Within PBE, a Sn-for-P substitution (site 1 of 2) in orthorhombic NbP (niobium phosphide) (Imm2, no. 44) (biaxial ε∥ = -3% on (100), doping level 1/18) is found to have a lattice constant a of 3.242 angstrom, a unit-cell edge length b of 3.484 angstrom, a lattice parameter c of 11.09 angstrom, a mean dopant-site bond length (CN = 6) of 2.662 angstrom and a volume change per atom of 1.222 %. Within HSE06, the (100) Ruddlesden–Popper KLaTiO4 surface (5.7 Å thick) is found to have a calculated bandgap of 3.9 eV. As measured, bulk KLaTiO4 (P4/nmm) has a band gap of 4.09 eV (powder). Within HSE06@PBE, NaKCl2 (R-3m) is found to have a calculated max. energy gap near EF of 6.225 eV and a calculated HOMO-LUMO energy gap ΔEHL of 6.225 eV. Within HSE06@PBE, a (100)-oriented surface of monoclinic HfZrO4 (HZO) (P21, no. 4) (10.1 Å thick) is found to have a calculated minimum direct band gap of 5.268 eV. Within r2SCAN+D3(BJ), trigonal MoVSeTe3 (P3m1, no. 156) (remark: doubtful: the average over energy may be far from the value at the Fermi level itself, and can even change the other way) is found to have an electronic DOS in a window of about ±0.4 eV centered on the Fermi energy of 0.292 states/eV per atom. Within RPBE, the (100) tetragonal SnSi2 surface (I41/amd, no. 141) (H-terminated 4.1 Å slab) is found to have an ionization potential of 4.6 eV. Within PBE, Mg6As3Bi (R-3m) is found to have a calculated bandgap of 0.0 eV. the (010) monoclinic Rh2Cu3Al5 surface (Cm, no. 8) (4.1 Å thick) was studied in PBE, where its avg. NN distance rNN equals 2.471 angstrom, its slab thickness between the outermost nuclei equals 2.512 angstrom and its shortest interatomic distance equals 2.418 angstrom.